PBEsol gives rhombohedral Ir₂Co₃Si₁₀ (space group R3̄m, no. 166) a density of states N(E) averaged over approximately E_F ± 0.4 eV of 0.330 states/eV per atom.
PBEsol gives monoclinic ordered Si₀.₅Ge₀.₂₅Sn₀.₂₅ (space group Cm, no. 8) (-1% biaxial strain in the (001) plane) a density of states N(E) averaged over approximately E_F ± 0.4 eV of 0.099 states/eV per atom, an E(ε) − E(0) of 2.657 meV atom⁻¹ and a half-trace of the in-plane stress tensor (compression negative) of -1.691 GPa.
Experiment gives NbFe6Ge6 (P6/mmm) an ordered moment of 2.05 μB (for Fe, 2 K, powder neutron diffraction). revPBE gives hexagonal NbFe₆Ge₆ (space group P6/mmm, no. 191) (spins ferromagnetic) a density of states N(E) averaged over approximately E_F ± 0.4 eV of 0.803 states/eV per atom, a spin polarisation of the electronic states near the Fermi level of -24.12 % and a largest local magnetic moment (spin contribution) of 2.119 μ_B.
r2SCAN+rVV10 gives orthorhombic TiMo₂WTe₈ (space group Pmm2, no. 25) (+3% biaxial strain in the (010) plane, other dimensions held) a density of states N(E) averaged over approximately E_F ± 0.4 eV of 0.336 states/eV per atom.
PBE gives monoclinic Ti₂CoPtSi₂ (space group P2₁/m, no. 11) (+2.4% uniaxial strain along [100]) a density of states N(E) averaged over approximately E_F ± 0.4 eV of 0.644 states/eV per atom.
rev-vdW-DF2 gives trigonal Ge₂SbGaTe₅ (space group P3m1, no. 156) (P3m1 order with 20% unlike pairs) a density of states N(E) averaged over approximately E_F ± 0.4 eV of 0.345 states/eV per atom.
LDA predicts that monoclinic NbMo₃Te₈ (space group Pm, no. 6) has a density of states N(E) averaged over approximately E_F ± 0.4 eV of 0.354 states/eV per atom.
r2SCAN+rVV10 predicts that hexagonal NbWMo₂Se₈ (space group P6̄m2, no. 187) (+1.5% uniaxial strain along [1-100]) has a density of states N(E) averaged over approximately E_F ± 0.4 eV of 0.219 states/eV per atom.
PBEsol gives FeTaO2Se2 (space group P2/m) (-0.75% uniaxial strain along [001]) a density of states N(E) averaged over approximately E_F ± 0.4 eV of 0.522 states/eV per atom, a largest local magnetic moment (spin contribution) of 3.075 μ_B, an E(ε) − E(0) of 0.291 meV atom⁻¹ and an axial stress under uniaxial loading (tensile positive) of -0.730 GPa.
revTPSS gives monoclinic ZrMoSi₄ (space group P2, no. 3) (-0.8% uniaxial strain along [001]) a density of states N(E) averaged over approximately E_F ± 0.4 eV of 0.313 states/eV per atom.
LDA predicts that TiVW2N2 (space group C2) has a density of states N(E) averaged over approximately E_F ± 0.4 eV of 0.452 states/eV per atom.
LAK gives CrZr4NbN6 (space group P-3m1) a density of states N(E) averaged over approximately E_F ± 0.4 eV of 0.311 states/eV per atom, a spin polarisation of the electronic states near the Fermi level of -4.95 % and a largest local magnetic moment (spin contribution) of 2.386 μ_B.
PBE gives lautite (CuAsS) a density of states N(E) averaged over approximately E_F ± 0.4 eV of 0.097 states/eV per atom.
r2SCAN gives spinel FeCo₂S₄ a density of states N(E) averaged over approximately E_F ± 0.4 eV of 0.675 states/eV per atom.
LDA predicts that trigonal Hf₂Pt₃Se₁₀ (space group P3̄m1, no. 164) has a density of states N(E) averaged over approximately E_F ± 0.4 eV of 0.197 states/eV per atom.
r2SCAN+rVV10 predicts that ScNb2VB4 (space group P1) has a density of states N(E) averaged over approximately E_F ± 0.4 eV of 0.418 states/eV per atom and an energy relative to the Amm2 ordering of -18.51 meV atom⁻¹.
r2SCAN gives trigonal Al₈P₂N₃Sb₃ (space group P3m1, no. 156) a density of states N(E) averaged over approximately E_F ± 0.4 eV of 0.235 states/eV per atom.
PBEsol predicts that orthorhombic ordered CoSn₀.₅Si₀.₅ (space group Imm2, no. 44) has a density of states N(E) averaged over approximately E_F ± 0.4 eV of 0.671 states/eV per atom.
LDA gives monoclinic RhBi₂ (-1.5% biaxial strain in the (001) plane) a density of states N(E) averaged over approximately E_F ± 0.4 eV of 0.368 states/eV per atom.
PBE gives hexagonal ordered Ta₀.₅Nb₀.₅Co₂ (space group P6̄m2, no. 187) (+2.4% biaxial strain in the (0001) plane) a density of states N(E) averaged over approximately E_F ± 0.4 eV of 1.426 states/eV per atom, a spin polarisation of the electronic states near the Fermi level of -9.51 % and a largest local magnetic moment (spin contribution) of 0.994 μ_B.
LDA gives δ-MoN (space group P63mc) a density of states N(E) averaged over approximately E_F ± 0.4 eV of 0.402 states/eV per atom.
AM05 predicts that La11Ni4In9 (space group Cmmm) (+3.38% shear strain between [001] and [010]) has a density of states N(E) averaged over approximately E_F ± 0.4 eV of 0.736 states/eV per atom.
PBE gives LaBi2 (space group Cmce) a density of states N(E) averaged over approximately E_F ± 0.4 eV of 0.430 states/eV per atom.
PBEsol predicts that monoclinic Nb₂WTiO₈ (space group Pm, no. 6) has a density of states N(E) averaged over approximately E_F ± 0.4 eV of 0.466 states/eV per atom.